Simulation summary

Calculations on cubic NO2 (space group No. 204) with HSE06+D3(BJ) yield a calculated minimum vertical band gap of 4.597 eV.
Calculations on Mg3BN3 (space group No. 194) with HSE06 yield a calculated minimum vertical band gap of 2.510 eV.
With RS-DDH, we obtain for MgCd2Cl6 (space group No. 12) a calculated minimum vertical band gap of 6.713 eV.
With HSE06, we obtain for ordered MgS0.8Te0.2 (space group No. 119) a calculated minimum vertical band gap of 2.859 eV.
Calculations on MgV2S6 (space group No. 12) with B1WC yield a calculated minimum vertical band gap of 1.702 eV.
With OFR2, we obtain for Cd3SeTe2 (space group No. 156) a calculated minimum vertical band gap of 0.516 eV.
With DD-r²SCANH, we obtain for ordered GaSe0.75S0.25 (space group No. 186) (+2.4% isotropic strain within the (0001) plane) a calculated minimum vertical band gap of 1.741 eV.
Calculations on Mg2Zn3CdS2Se4 (space group P1) (-3% biaxial strain in the (100) plane) with DD-RSH-CAM yield a calculated minimum vertical band gap of 3.477 eV.
With WC, we obtain for CaZn3O4 (space group No. 215) a calculated minimum vertical band gap of 1.469 eV.
With B3LYP, we obtain for RbKSe (space group P42/mmc) a calculated minimum vertical band gap of 3.160 eV.
With optB88-vdW, we obtain for SrPbF6 (space group R-3) (on the lattice of SrSnF6) a calculated minimum vertical band gap of 3.635 eV.
Calculations on Al3NAs2 (space group No. 119) (+1.5% isotropic strain within the (001) plane) with revM11 yield a calculated minimum vertical band gap of 5.883 eV.
In the lab, In0.5Al0.5P (alloy, F-43m) shows a smallest direct gap of 2.69 eV (film, 5 K). Calculations on ordered In0.5Al0.5P (space group No. 115) with DD-r²SCANH yield a calculated minimum vertical band gap of 2.339 eV.
With optPBE-vdW, we obtain for B6O (space group R-3m) a calculated minimum vertical band gap of 2.018 eV.
Calculations on Ca2CdAsSb (space group Cmc21) with LDA yield a calculated minimum vertical band gap of 0.776 eV.
With HSE06, we obtain for CsK4CuO2Se (space group P4/mmm) (-1.5% uniaxial strain along [001]) a calculated minimum vertical band gap of 2.627 eV.
With HSE06+D3(BJ), we obtain for Sc4Ge2Br3Cl (space group Cm) (on the lattice of Y4Ge2Br3Cl) a calculated minimum vertical band gap of 0.885 eV.
Calculations on ZnGa2SiO6 (space group No. 164) (at the lattice parameters of ZnGa2GeO6) with HSE06+D3(BJ) yield a calculated minimum vertical band gap of 2.001 eV.
Calculations on Sc3Bi2AgSe8 (space group No. 160) with r2SCAN yield a calculated minimum vertical band gap of 1.499 eV.
Calculations on Pb2ZnO2Br2 (space group C2/m) with HSE06 yield a calculated minimum vertical band gap of 3.375 eV.
Calculations on MgCN2 (space group No. 166) (under 4 GPa) with GLLB-SC yield a calculated minimum vertical band gap of 7.160 eV.
With mBEEF, we obtain for SrAgSb (space group No. 194) a calculated minimum vertical band gap of 0.394 eV.
Experiment gives BP (F-43m) a smallest direct gap of 4.25 eV (film, photo- and electroreflectance). With HSE06, we obtain for wurtzite BP (space group No. 186) a calculated minimum vertical band gap of 3.671 eV.
With r2SCAN, we obtain for SrZrF6 (space group No. 225) a calculated minimum vertical band gap of 7.801 eV.